First-principles data

Crystal; Symmetry; Case; Theory; Result; observed
titanium iron germanide Ti5FeGe2; No. 115; -; PBEsol; formation energy -0.45 eV/atom; -
cesium indium bismuth antimonide CsInBiSb; No. 7; -; r2SCAN+rVV10; "density 5.62 g/cm³; cohesive energy 2.59 eV/atom"; -
silver magnesium sulfide Ag2Mg3S4; No. 23; -; PBE; formation energy -0.92 eV/atom; -
rubidium sodium platinum carbide RbNa3Pt2C4; No. 11; -; r2SCAN+rVV10; bulk modulus 52 GPa; -
ytterbium osmium rhodium boride Yb2OsRh3B4; No. 5; ISPIN = 1; r²SCAN; formation energy -0.68 eV/atom; -
Na2SiO3; Cmc21; -; PBE; volume 13.3 Å³/atom; volume 12.58 Å³/atom (diffraction)
Na3Au(N3)2; No. 164; -; r2SCAN+rVV10; volume 16.0 Å³/atom; -
HgCl2; Pnma; -; r2SCAN+rVV10; formation energy -0.84 eV/atom; formation enthalpy -230.1 kJ/mol (298.15 K)
sulvanite-type Cu3NbS4; P-43m; -; PBE; theoretical least direct gap 2.07 eV; -
rubidium palladium telluride Rb2PdTe; No. 63; -; HSE06; formation energy -0.83 eV/atom; -
monoclinic Li2CO3; -; -; DD-r2SCANH; theoretical band gap 10.31 eV; optical gap 7.5 eV (roughly, between 7.1 and 7.6 eV by the onset's assumed shape, at 295 K, by reflection electron energy loss spectroscopy)
α-UOF4; -; -; HSE06; theoretical band gap 4.78 eV; -